Benchmark for NdCrO4 (I41/amd)

Lattice constant a: calculated: PBEsol 7.246 Å | expt.: 7.305 Å (diffraction)
Volume: calculated: PBEsol 13.79 Å³/atom; MACE-MPA-0 (machine-learned potential) 14.9 Å³/atom; HSE06 14.27 Å³/atom; PBE0 14.27 Å³/atom; r²SCAN 14.33 Å³/atom; r2SCAN+U 14.34 Å³/atom; PBE 14.68 Å³/atom | expt.: 14.26 Å³/atom (diffraction); 13.99 Å³/atom (diffraction); 14.22 Å³/atom (diffraction)
Lattice constant c: calculated: PBEsol 6.304 Å | expt.: 6.394 Å (diffraction); 6.402 Å (diffraction); 6.358 Å (diffraction)